When TaHfMoS6 (space group P3m1) (on the lattice of TaTiMoS6) is calculated with rVV10, the electronic density of states near the Fermi level (within about 0.2 eV) is 0.360 states/eV per atom. We ran WC on SrAg₅ intermetallic (space group F4̄3m, cubic) and found that its average volume per atom is 20.1 Å³/atom. In experiments on SrAg5 (P6/mmm), the volume is 21.47 Å³/atom (diffraction). When Pd₃Al intermetallic (space group I4/mmm, tetragonal) is calculated with GGA-PBEsol (remark: without LO-TO splitting), the maximum zone-center phonon frequency (no LO-TO splitting) is 243 cm-1. We ran r²SCAN on beta-mercury sulfide (space group F4̄3m, cubic) and found that its average volume per atom is 26.2 Å³/atom. Experimentally, it has a volume of 25.05 Å³/atom (diffraction). When CuZrSn intermetallic (space group P6₃mc, hexagonal) is calculated with PET-OMat-S (machine-learned potential), the lowest Γ-point phonon frequency excluding acoustic modes (imaginary reported as negative) is 95.01 cm-1. When NbSn₃S₇Se (space group P3m1, trigonal) is calculated with TPSS (remark: doubtful: it includes the strain energy of another functional's geometry), the E_f is -0.52 eV atom⁻¹. When In₂Ga₂PAs₃ (space group R3m, rhombohedral) ((101̄0) in-plane biaxial strain of +1%) is calculated with GGA-PBEsol, the lowest Γ-point phonon frequency excluding acoustic modes (imaginary reported as negative) is 37.65 cm-1. We ran HISS on NbNi₂Cu intermetallic (space group P4/mmm, tetragonal) and found that its elastic stiffness constant C13 is 172.1 GPa, its elastic stiffness constant C33 is 248.3 GPa, its elastic stiffness constant C44 is 92.35 GPa, its Poisson's ratio from the Hill-averaged bulk and shear moduli is 0.375, its v_L (polycrystal) is 5.396 km s⁻¹ and its speed of sound (shear waves, polycrystal) is 2.412 km s⁻¹. When In₆N₂P₂SbAs (space group P1, triclinic) is calculated with DFT-LDA, the electronic density of states near the Fermi level (within about 0.4 eV) is 0.091 states/eV per atom. When AgGaTe2 (space group R-3m) (on the lattice of InGaTe2) is calculated with DFT-LDA, the computed bandgap is 0.00 eV. In the lab, unstrained AgGaTe2 (I-42d) shows a band gap of 1.32 eV. When LaAuSO₂ (space group P2₁, monoclinic) ((001) in-plane biaxial strain of -3.6%) is calculated with HSE, the average volume per atom is 19.5 Å³/atom. We ran PET-OMat-S (machine-learned potential) on Zr2InGa (space group P4/mmm) and found that its average volume per atom is 20.5 Å³/atom. We ran HISS+SOC on NiGeSb (space group R-3m) and found that its electronic density of states near the Fermi level (within about 0.2 eV) is 0.257 states/eV per atom. When BaAg₂Sn₂ intermetallic (space group I4/mmm, tetragonal) ((100) in-plane biaxial strain of +1.5%) is calculated with PET-OMAD-S (machine-learned potential) (remark: without LO-TO splitting), the maximum zone-center phonon frequency (no LO-TO splitting) is 151 cm-1. When barium niobium bismuth oxide (BaNbBiO₆) (space group P312, trigonal) is calculated with PET-MAD-S 1.6+D3(BJ) (machine-learned potential), the average volume per atom is 16.4 Å³/atom. When K₂RhO₂F (space group P3̄m1, trigonal) is calculated with SevenNet-0 (machine-learned potential), the elastic stiffness constant C44 is 27.50 GPa, the Poisson's ratio from the Hill-averaged bulk and shear moduli is 0.303, the v_L (polycrystal) is 5.144 km s⁻¹, the speed of sound (shear waves, polycrystal) is 2.737 km s⁻¹ and the θ_D^el is 371.7 K. When barium copper hafnium telluride (BaCu₂HfTe₄) (space group I222, orthorhombic) is calculated with rMS-RPBEl, the E_f is -0.66 eV atom⁻¹. We ran r²SCAN on La₃In₂Ga intermetallic (space group P3̄m1, trigonal) and found that its electronic density of states near the Fermi level (within about 0.2 eV) is 0.457 states/eV per atom, its direction-averaged Drude plasma frequency is 3.276 eV, its free-carrier plasma energy in the ab plane is 3.261 eV, its unscreened plasma frequency along c is 3.305 eV, its direction-averaged resistivity scaling figure of merit (ρ_0λ) is 29.98 10⁻¹⁶ Ω m² and its in-plane ρλ product is 30.02 10⁻¹⁶ Ω m². We ran r2SCAN+SOC on Sc₄Ag₄Al₃In intermetallic (space group Imm2, orthorhombic) and found that its average volume per atom is 19.3 Å³/atom. When antiperovskite Co₃CuN is calculated with r²SCAN, the computed bandgap is 0.00 eV. We ran PET-OMat-S (machine-learned potential) on potassium sodium iodide (K₂NaI₃) (space group Immm, orthorhombic) and found that its average volume per atom is 42.5 Å³/atom. When scandium rhodium germanide (ScRh₂Ge₂) (space group I4/mmm, tetragonal) is calculated with HSE, the electronic density of states near the Fermi level (within about 0.4 eV) is 0.339 states/eV per atom. When zinc zirconate (ZnZrO₃) (space group R3̄, rhombohedral) is calculated with r2SCAN+rVV10, the average volume per atom is 11.6 Å³/atom. When Sc6O (space group P-31m) (-4.5% uniaxial strain along [0001], other dimensions held) is calculated with GGA-PBEsol, the lowest Γ-point phonon frequency excluding acoustic modes (imaginary reported as negative) is 164.9 cm-1.